DFT results

BaY$_{2}$Bi$_{2}$O (P4/mmm)
functional: r2SCAN+rVV10
volume: 29 Å³/atom

YScB$_{2}$O$_{6}$ (P$\bar{1}$)
functional: DFT-r2SCAN
volume: 10 Å³/atom

TaVGe2 (P21)
functional: DFT-r2SCAN
volume: 16 Å³/atom

Ca$_{2}$PbSnTeSe$_{3}$ (Pmmm)
functional: DFT-r2SCAN
volume: 29 Å³/atom

PtWO$_{4}$ (Cmmm)
functional: B3LYP
volume: 25 Å³/atom

Au$_{3}$IrOF$_{4}$ (P$\bar{1}$)
functional: DFT-r2SCAN
volume: 15 Å³/atom

Zr$_{4}$TaB$_{2}$ (Cmc2$_{1}$)
functional: DFT-r2SCAN
volume: 17 Å³/atom

Co3Ni3C (P-3m1)
functional: DFT-PBEsol
volume: 10 Å³/atom

orthorhombic YFeO$_{3}$
functional: DFT-r2SCAN
volume: 11 Å³/atom
measured: volume = 11.19 Å³/atom (diffraction)

TiCrCuAl (F$\bar{4}$3m)
functional: DFT-PBEsol
volume: 13 Å³/atom

Ga3RhO6 (R3)
functional: r2SCAN+rVV10
volume: 10 Å³/atom

In$_{2}$Se$_{3}$ (Fddd)
functional: r2SCAN+rVV10
volume: 26 Å³/atom
measured: In2Se3 (R-3m): volume = 27.85 Å³/atom (diffraction)